Computed values

| formula | symmetry | system | functional | remark | result | experiment |
|---|---|---|---|---|---|---|
| orthorhombic RbFeO2 | - | - | r²SCAN+U | - | magnetic moment 0.00 μB/atom | - |
| Tl2Cu3O4 | I4/mmm, tetragonal | element: Tl | PET-MAD, harmonic (on a structure that the potential relaxed and DFT didn't) | - | lowest Γ-point optical phonon frequency from a machine-learned potential (negative if imaginary) -34 1/cm; maximum phonon frequency at Γ from a machine-learned interatomic potential (no NAC) 590 1/cm; minimum phonon frequency over cell-doubling q-points with a machine-learned interatomic potential (negative values denote imaginary frequencies) 8 1/cm; most negative phonon frequency (MLIP, 0 if no imaginary modes) -34 1/cm; phonon ω_max (MLIP) 599 1/cm | - |
| MgCo6Si6 | P6/mmm, hexagonal | - | r²SCAN | - | mismatch between the occupied parts of the Co d band and the palladium d band 0.30 eV | - |
| gamma-Er2Si2O7 | - | - | HSE | - | average volume per atom 12.6 Å3/atom | volume = 12.69 Å³/atom (diffraction) |
| RhTeCl | R3m | - | r²SCAN+rVV10 | - | E_f -0.70 eV/atom | - |
| AgNO3 | Pnma, orthorhombic | - | GGA-PBEsol | - | average volume per atom 13.5 Å3/atom | AgNO3 (Pbca): volume = 12.97 Å³/atom (diffraction) |
| Li11Sb2N7 | P1 | - | the learned potential PET-MAD, at its own relaxed structure and not DFT's | - | volume V after geometry optimisation with a machine-learned force field 10.51 Å3/atom; MLIP formation energy (MLIP-relaxed structures) -0.424 eV/atom; machine-learned force field energy above the hull of competing phases at MLFF-optimised geometries 81 meV atom⁻¹ | - |
| SrCa3N | R3m, rhombohedral | - | r²SCAN | - | E_f -0.45 eV/atom | - |
| Ce2RhPt4Si3 | P4/nmm, tetragonal | - | r²SCAN | the magnetic order is undecided | largest local moment 0.89 μ_B; μ_0M 0.04 T; spin polarization ratio at the Fermi energy (absolute value) 17 % | - |
| LiAsF6 | R-3 | - | r²SCAN | - | E_f -2.59 eV/atom | - |
| NaSn2P2 | R-3m, rhombohedral | - | r²SCAN | - | E_f -0.28 eV/atom | - |
| RbCuFeF7 | I4mm, tetragonal | - | r²SCAN | - | E_f -2.33 eV/atom | - |
| (111) YPd2Sb surface | Fm-3m, cubic | - | r²SCAN | - | electron work function 4.62 eV | - |
| LiMnI3 | R3c, rhombohedral | - | r²SCAN+U+rVV10 | - | calculated E_gap 3.11 eV | - |
| Ni6Si2B | P-62m | - | r²SCAN | - | shear modulus μ 86.7 GPa; tensile modulus 232 GPa | - |
| Gd2MnFeC4 | Pmm2, orthorhombic | double counting: fixed, kelvin: 600 | PBEsol+DMFT at 600 K with a fixed double counting | - | smaller of the magnetic-ion shares of the valence and conduction band edge states in DMFT, taken as 0 when no gap exists or a wide band sets it 0.0 % | - |